## RuCoGaGe (F-43m)
PBEsol results
V/N: 12.6 Å³ per atom

## Mn2Pd3Ag5Au (Cm)
PBEsol results
V/N: 15.6 Å³ per atom

## Zr2GeAsTe2 (P-4m2)
rev-vdW-DF2 results
V/N: 22.0 Å³ per atom

## Mn (manganese metal) (P63/mmc)
LDA results
V/N: 10.1 Å³ per atom
experiment: Mn (I-43m): volume 12.20 Å³/atom (diffraction)

## AuCu (I41/amd)
PET-OMAD-S (machine-learned potential) results
V/N: 14.3 Å³ per atom
experiment: AuCu (P4/mmm): volume 14.39 Å³/atom (diffraction)

## Cd3MnS2Se2 (C2/m)
PBEsol results
V/N: 20.2 Å³ per atom

## SnPbTi2O6 (I4mm)
r2SCAN results
V/N: 13.3 Å³ per atom

## BeHg3Te2S2 (Amm2)
r2SCAN results
V/N: 27.2 Å³ per atom

## In2Al3GaAs4Sb2 (P1)
r2SCAN+rVV10 results
V/N: 26.3 Å³ per atom

## Ag9Cu (P4/m)
r2SCAN results
V/N: 16.7 Å³ per atom

## NbRu3Ge2 (P4/mmm)
MACE-MPA-0 (machine-learned potential) results
V/N: 14.6 Å³ per atom

## ordered Ta0.5Nb0.5WMo2 (P2/m)
HSE06 results
V/N: 16.0 Å³ per atom

## TiAl3 (titanium trialuminide) (Fmmm)
LDA results
V/N: 15.1 Å³ per atom

## BaAg2VSe3S (P1)
PBEsol results
V/N: 24.4 Å³ per atom

## NaRaIrH6 (F-43m)
PET-MAD-S 1.6 (machine-learned potential) results
V/N: 14.1 Å³ per atom

## NaSnBr3 (sodium tin bromide) (Cmc21)
r2SCAN+rVV10 results
V/N: 31.6 Å³ per atom

## ordered Al0.75Ga0.25Te0.25Se0.75 (Cm)
rev-vdW-DF2 results
V/N: 26.5 Å³ per atom

## ordered Cd0.5Hg0.5S0.5Se0.5 (Pmn21)
r2SCAN results
V/N: 27.4 Å³ per atom

## PtS (P42/m)
PBEsol results
V/N: 16.8 Å³ per atom
experiment: PtS (P42/mmc): volume 18.36 Å³/atom (diffraction)

## HfPtGe (Pnma)
PBEsol results
V/N: 16.5 Å³ per atom

## Sr3SnGe2F18 (R32)
r2SCAN results
V/N: 15.8 Å³ per atom

## beta-PbO (Pbcm)
r2SCAN+rVV10 results
V/N: 19.2 Å³ per atom
experiment: volume 19.08 Å³/atom (diffraction)

## MoNiSi (Pnma)
r2SCAN+SOC results
V/N: 12.6 Å³ per atom

## In2Ge2O7 (indium germanate) (Fd-3m)
r2SCAN results
V/N: 10.5 Å³ per atom
experiment: In2Ge2O7 (C2/m): volume 12.73 Å³/atom (300 K, diffraction)